First-principles data

PtBaTe [I41md, tetragonal] by SevenNet-l3i5 (machine-learned potential) => V/N 30.1 A^3/atom
K2InBiIBr5 [P1] by PET-OMat-S (machine-learned potential) => V/N 41.9 A^3/atom
IrV5 [Cmmm, orthorhombic] by r²SCAN-L => V/N 13.4 A^3/atom
MgTi5 [P-6m2] by PBEsol => V/N 17.5 A^3/atom
AlMn3Cr2 [P4/mmm, tetragonal] by HSEsol => V/N 10.8 A^3/atom
cubic BaSi2 by PBEsol+D3 => V/N 24.4 A^3/atom [experimental value: BaSi2 (P-3m1): volume 25.20 Å³/atom (diffraction)]
Ag2In2SeS3 [Pm] by PET-OMat-S (machine-learned potential) => V/N 26.6 A^3/atom
CaSr2Ba3Si2Cl4 [C2, monoclinic] by r²SCAN => V/N 33.3 A^3/atom
GaCuPdIr [F-43m, cubic], +2% (001) biaxial strain by rSCAN => V/N 13.7 A^3/atom
chalcopyrite MgSiP2 [I-42d] by vdW-DF-cx => V/N 21.3 A^3/atom [experimental value: volume 20.65 Å³/atom (diffraction)]
Cd3ZnSSeTe2 [Cm, monoclinic] by revPBE0 => V/N 30.0 A^3/atom
NiCo3AgNb [R3m, rhombohedral], +1.5% (0001) biaxial strain by HSE06 (remark: doubtful: the cells may be in different spin or electronic states, so their differences needn't come from the stated change) => V/N 13.5 A^3/atom
MgAs2 [Pna21, orthorhombic] by r²SCAN => V/N 26.9 A^3/atom
In4NAs3 [Cm, monoclinic] by PET-OMAD-S (machine-learned potential) => V/N 24.5 A^3/atom
Zn2CuGe [Pmm2, orthorhombic] by LDA => V/N 14.1 A^3/atom
AlCuNiZr [P-3m1, trigonal] by PET-OMat-S (machine-learned potential) => V/N 15.1 A^3/atom